Formula & Symmetry & System & Theory & Remark & Calculated E$_{g}$ [eV] & observed \\
\hline
baddeleyite (zirconium(IV) oxide) & - & - & LAK & - & 4.27 & band gap 5.3 eV \\
LiGaSe$_{2}$ (lithium gallium diselenide) & - & (11-20)-oriented film, ~8 Å thick, indexed on the ordered crystal's axes, outermost Se replaced by S & PBE & - & 1.41 & - \\
tetragonal Zr$_{4}$TaC$_{5}$(110) surface & I4/mmm & film thickness 4.6 Å & PBEsol & - & 0.00 & - \\
HfZr3Si4Se2S2 & I4mm & - & HSE06 & doubtful: the step to a band edge, which was taken from another method's bands, may not hold here & 0.00 & - \\